Calculated properties

Crystal; Space group; System; Functional; Remark; Result; experimental value
PtPd2Tl; C2/m; -; WC; -; density of states within about 0.4 eV of the Fermi energy 0.844 states/eV per atom; -
Ra2TlTaO6; Fm-3m; -; DFT (PBEsol); -; "lowest zone-centre optic mode frequency (negative when imaginary) 48.10 cm^-1; direction-averaged optical dielectric constant 5.506; n∞ (orientational average) 2.347; linear birefringence (e-ray index minus o-ray index) 0.000"; -
CsBeBr3; Cmc21; -; GW (G0W0@HSE06); -; calculated bandgap energy 7.4 eV; -
La2ZnTiO6; R-3; -; r2SCAN meta-GGA; -; V/N 12 Å³ per atom; La2ZnTiO6 (P21/c): volume 12.33 Å³/atom (diffraction)
HfPt2; Cmcm; -; AM05; -; V/N 17 Å³ per atom; -
Sr3CaSb4N4; Cm; -; PET-OMAD-S (machine-learned potential); -; "transverse wave speed cT in a polycrystalline solid 2.284 km/s; θD^el 267.6 K"; -
NbPd5Zn; P4/mmm; -; DFT (PBEsol); without LO-TO splitting; top zone-centre optical mode 255 cm^-1; -
SnVS3Se; P3m1; -; DFT-LDA; -; V/N 20 Å³ per atom; -
fergusonite LaNbO4; -; -1% equibiaxial strain in (010); DFT (PBEsol); without LO-TO splitting; top zone-centre optical mode 788 cm^-1; unstrained LaNbO4 (monoclinic fergusonite, C2/c): highest zone-centre phonon 803.4 cm⁻¹ (powder, 300 K, Raman spectroscopy)
Pb2Sn2SeS2Te; Cm; -; HSE06 hybrid DFT; -; "density 6.703 g/cm^3; average nearest-neighbor distance ⟨dNN⟩ 2.843 Å; lattice parameter a 14.29 Å; b 4.290 Å; length of lattice vector c 7.584 Å; angle β between the conventional lattice vectors a and c 100.5 deg"; -
Rb2TeBr4; I4/mmm; -; PET-OMat-S (machine-learned potential); -; heat of formation -1.3 eV atom⁻¹; -
ScZrRuZn; F-43m; -; revTPSS; -; V/N 17 Å³ per atom; -
Nb2Ni3RhAl6; I4mm; -; DFT (PBEsol); -; heat of formation -0.6 eV atom⁻¹; -
NiSbTe; P3m1; -; DFT-LDA; -; V/N 21 Å³ per atom; -
Pb2SiS4; Ama2; -; HSE06 hybrid DFT; -; lowest zone-centre optic mode frequency (negative when imaginary) 22.42 cm^-1; -
ZrRhPdAu; Pmmm; uniaxially strained by +1.6% along [010]; HSE06 hybrid DFT; -; calculated bandgap energy 0.0 eV; -
Hf3Co6Al2In; Immm; -; HSE06 hybrid DFT; -; calculated bandgap energy 0.0 eV; -
Zr4C2TeSe; P-6m2; -; AM05; -; density of states within about 0.2 eV of the Fermi energy 0.216 states/eV per atom; -
Sn2TiSe4Te2; C2/m; under 4.5 GPa pressure; rVV10; without LO-TO splitting; top zone-centre optical mode 248 cm^-1; -
Ti2Pt2GeSi; P-4m2; +1.2% biaxial strain in the (001) plane; HSE06 hybrid DFT; -; calculated direct band gap 1.618 eV; -
Cd3HgTe4; R3m; -; GW (G0W0@HSE06); -; calculated direct band gap 1.055 eV; Cd0.75Hg0.25Te (alloy, F-43m): optical gap 1.03 eV (film, electrodeposited, annealed at 300 C, optical absorption)
BeCu2SnSeS3; P1; at 20 GPa; HSE06 hybrid DFT; -; V/N 16 Å³ per atom; -
AgIn2Au; I4mm; -; BEEF-vdW; -; "density of states within about 0.2 eV of the Fermi energy 0.320 states/eV per atom; avg. Fermi velocity vF 9.771 10⁵ m/s"; -
WMoNiAl; F-43m; -; MACE-MPA-0 (machine-learned potential); -; lowest zone-centre optic mode frequency (negative when imaginary) 57.36 cm^-1; -